Experiment gives SnOS (phase not stated) a density of 5.31 g/cm³ (experimental, not X-ray). Within GGA-PBEsol, SnOS (P2_13) is found to have a mass density of 5.893 g/cm^3, a mean distance to the closest neighbouring atom of 2.296 angstrom, a length of lattice vector a of 5.728 angstrom and a mean Sn-site bond distance (CN = 3) of 2.116 angstrom.
Within GGA-PBEsol, Fe2RhPtB4 (Pm) is found to have a mass density of 10.56 g/cm^3, a mean distance to the closest neighbouring atom of 2.020 angstrom, a length of lattice vector a of 4.039 angstrom, a b of 3.195 angstrom, a c lattice constant of 5.537 angstrom and a β angle of the conventional unit cell of 94.92 deg.
As measured, BaCu2O2 (I41/amd) has a = 5.722, c = 10.064 Å (diffraction). BaCu2O2 (I4_1/amd) was studied in GGA-PBE, where its mass density equals 5.796 g/cm^3, its mean distance to the closest neighbouring atom equals 2.007 angstrom, its length of lattice vector a equals 5.806 angstrom, its c lattice constant equals 10.08 angstrom and its mean Ba-site bond distance (CN = 6) equals 2.813 angstrom.
Ga2NP (P-3m1) was studied in rev-vdW-DF2, where its mass density equals 5.745 g/cm^3, its mean distance to the closest neighbouring atom equals 2.303 angstrom, its length of lattice vector a equals 3.123 angstrom, its c lattice constant equals 6.309 angstrom and its mean Ga-site bond distance (CN = 3) equals 2.198 angstrom.
ordered SnS0.5Te0.5 (C2/m) was studied in GGA-PBEsol, where its mass density equals 6.048 g/cm^3, its mean distance to the closest neighbouring atom equals 2.853 angstrom, its length of lattice vector a equals 7.209 angstrom, its b equals 13.22 angstrom, its c lattice constant equals 7.343 angstrom and its β angle of the conventional unit cell equals 110.8 deg.
Within GGA-PBEsol, InNaO (P-42m) is found to have a mass density of 3.965 g/cm^3, a mean distance to the closest neighbouring atom of 2.183 angstrom, a length of lattice vector a of 5.032 angstrom, a c lattice constant of 10.17 angstrom and a mean Na-site bond distance (CN = 2) of 2.179 angstrom.
KLaSn2O6 (P4/mmm) was studied in r²SCAN, where its mass density equals 6.325 g/cm^3, its mean distance to the closest neighbouring atom equals 2.186 angstrom, its length of lattice vector a equals 4.055 angstrom, its c lattice constant equals 8.167 angstrom and its mean Sn-site bond distance (CN = 6) equals 2.046 angstrom.
Sc3B5N8 (Pmm2) was studied in rev-vdW-DF2, where its mass density equals 3.150 g/cm^3, its mean distance to the closest neighbouring atom equals 1.554 angstrom, its length of lattice vector a equals 5.152 angstrom, its b equals 5.423 angstrom, its c lattice constant equals 5.680 angstrom and its mean Sc-site bond distance (CN = 3) equals 2.030 angstrom.